First-principles data

| Compound | Space group | Method | Result | expt. |
|---|---|---|---|---|
| tetragonal lead(II) titanate | - | r2SCANh | theoretical E_g^dir 4.00 eV; density 7.64 g/cm³; decomposition energy ΔE_d (compound minus competing phases) -22 meV per atom | density 7.78 g/cm³ (ceramic) |
| B1 Ba1 F1 O3 Zn1 | P-6, hexagonal | HSE06 | theoretical E_g^dir 6.10 eV; theoretical E_gap with SO coupling 5.46 eV | optical gap 5.56 eV (UV cut-off) |
| As1 K3 Se3 | P213, cubic | HSE06 | theoretical E_g^dir 3.00 eV | - |
| Ca1 La2 O12 Sr2 Ti3 | P1, triclinic | HSE06 | theoretical E_g^dir 4.11 eV | - |
| Ba3ZnNb2O9 | P-3m1 | r2SCAN | theoretical E_g^dir 3.56 eV | - |
| ordered ZnSe0.8S0.2 | R3m, rhombohedral | HSE06 | theoretical E_g^dir 2.46 eV | ZnSe0.8S0.2 (P63mc): band gap 2.84 eV (nanostructure, UV-vis absorption edge) |
| Cd1 Cu2 S3 Se1 Sn1 | Cm, monoclinic | HSE06 | theoretical E_g^dir 0.99 eV | - |
| Al1 In2 N3 | Cm, monoclinic | HSE06 | theoretical E_g^dir 1.62 eV | - |
| Cu2CdSnSe2S2 | C2 | HSE06 | theoretical E_g^dir 0.95 eV; theoretical E_gap with SO coupling 0.92 eV; density 5.21 g/cm³; decomposition energy ΔE_d (compound minus competing phases) 3 meV per atom | - |
| Ba1 O9 Sn3 Sr2 | C2, monoclinic | HSE06 | theoretical E_g^dir 3.33 eV | - |
| Hf1 K2 O3 | P63/mcm, hexagonal | HSE06 | theoretical E_g^dir 5.77 eV | - |
| Mo1 N2 Zn1 | P63/mmc, hexagonal | HSE06 | theoretical E_g^dir 2.37 eV; theoretical E_gap with SO coupling 0.98 eV | - |